Calculated properties

CoSn-type PbRh by rev-vdW-DF2 → volume 21.2 Å³ per atom; vs measured: volume 20.61 Å³/atom (diffraction)